First-principles data

Q: What does LDA give for HfV2MoN4 (space group P2/m)?
A: The density of states N(E) averaged over approximately EF ± 0.2 eV is 0.421 states/eV per atom.

Task: estimate the PBEsol result for a 2D sheet of TiSeTe (using the HfSeTe cell parameters) (remark: doubtful).
Answer: work function Φ 5.0 eV

Task: estimate the PBE result for Cs2NaAuCl6 (space group I4/mmm) (ε_biax = +1.2% in the (110) plane).
Answer: effective mass of electrons 1.92 m₀

Task: estimate the RPBE result for Ge3CO8 (space group C2).
Answer: effective mass of electrons 0.54 m₀

Task: estimate the RPBE result for RbAlO2 (rubidium aluminate) (space group Fd-3m) (ε_biax = +0.8% in the (001) plane).
Answer: theoretical direct band gap 3.398 eV

Q: What does PBEsol give for InGa3Al4N8 (space group Cm) (+1.5% uniaxial strain parallel to [001])?
A: The V/N is 11 Å3/atom.

Q: What does AM05 give for CuScS2 (space group I-42d)?
A: The V/N is 20 Å3/atom.
Measurements on CuScS2 (P3m1) find a volume of 18.40 Å³/atom (diffraction).

Task: estimate the RPBE result for Co2Ni2PtSi3 (space group Pm) (using the Co2Ni2GeSi3 cell parameters).
Answer: density of states N(E) averaged over approximately EF ± 0.2 eV 0.892 states/eV per atom, electron spin polarization in an energy window around EF -30.02 % and largest atomic spin magnetic moment 0.806 μ_B